We ran revPBE on InAg7O4 (space group C2/m) (remark: doubtful: the gap is so narrow that the bands may be crossed or inverted) and found that its calculated direct gap Eg,dir is 0.737 eV.
We ran HSE06@PBE on Cd2SnMgO4 (cadmium tin magnesium oxide) (space group Pmm2, no. 25) and found that its calculated direct gap Eg,dir is 2.486 eV.
We ran PBEsol on GaBP2 (space group P3m1, no. 156) and found that its calculated direct gap Eg,dir is 0.995 eV.
When InAl3N4 (space group P3m1) (at 6 GPa) is calculated with HSE06, the calculated direct gap Eg,dir is 2.633 eV.
When SiC3 (space group P-4m2, no. 115) (ε_biax = +4.5% in the (001) plane, all other strains zero) is calculated with HSE06, the calculated direct gap Eg,dir is 2.695 eV.
We ran LDA on a two-dimensional crystal of PtAsF (uniaxially strained in-plane by +0.75%, normal to a shortest lattice vector) and found that its calculated direct gap Eg,dir is 2.029 eV.
When RbGa3 (space group I-4m2) is calculated with PBE, the calculated direct gap Eg,dir is 0.295 eV.
When KLaZr2O6 (space group Pmm2) is calculated with PBEsol, the calculated direct gap Eg,dir is 3.447 eV.
We ran PBEsol on Cs2LiBiBr6 (cesium lithium bismuth bromide) (space group Fm-3m, no. 225) (+0.5% [111] uniaxial strain) and found that its calculated direct gap Eg,dir is 3.232 eV.
We ran HSE06 on InAl3B2N6 (space group P1, no. 1) and found that its calculated direct gap Eg,dir is 4.791 eV.
We ran HSEsol on a two-dimensional crystal of germanium monoselenide and found that its calculated direct gap Eg,dir is 3.246 eV.
We ran HSE06 on SrAl2ZrO6 (strontium aluminum zirconium oxide) (space group I-42m, no. 121) and found that its calculated direct gap Eg,dir is 4.342 eV.
We ran LDA on CuAu-ordered AlGaN2 (space group P-4m2) and found that its calculated direct gap Eg,dir is 3.025 eV.
When ZnBa2SO6 (space group Fm-3m, no. 225) is calculated with HSE06, the calculated direct gap Eg,dir is 1.172 eV.
We ran HSE06@PBE on Mg3Zn3Al4N8 (magnesium zinc aluminum nitride) (space group C2, no. 5) (-3% [010] uniaxial strain) and found that its calculated direct gap Eg,dir is 3.502 eV.
We ran LDA on h-BN (space group P63/mmc) and found that its calculated direct gap Eg,dir is 3.420 eV. Experimentally, BN (hexagonal (layered), P63/mmc) has a smallest direct gap of 6.42 eV (film, 300 K, photocurrent excitation spectroscopy).
We ran HSE06@PBE on ordered Sn0.25Si0.75O2 (space group C2/m, no. 12) (+1% equibiaxial strain in (010)) and found that its calculated direct gap Eg,dir is 5.248 eV.
When MgCdSn2O6 (magnesium cadmium tin oxide) (space group R3, no. 146) (sheared by +3.6% between the [11-20] and [0001] axes) is calculated with PBE+D3(BJ), the calculated direct gap Eg,dir is 1.542 eV.
When InGaAl2N4 (space group Pm) is calculated with PBEsol, the calculated direct gap Eg,dir is 1.520 eV.
When ZrSiC2 (space group P6_3mc, no. 186) is calculated with LDA (VWN), the calculated direct gap Eg,dir is 0.846 eV.
When rock-salt calcium sulphide is calculated with HSE06@PBE, the calculated direct gap Eg,dir is 4.474 eV. Experimentally, it has a smallest direct gap of 5.3 eV.
We ran HSE06@PBE on cadmium carbonate (space group Pnma, no. 62) and found that its calculated direct gap Eg,dir is 4.180 eV.
We ran HSE06@PBE on In2GaAlO6 (space group Cm) (-2% biaxial strain in the (001) plane) and found that its calculated direct gap Eg,dir is 3.527 eV.
When ordered Sc0.75In0.25N (space group R-3m, no. 166) is calculated with PBEsol, the calculated direct gap Eg,dir is 1.582 eV.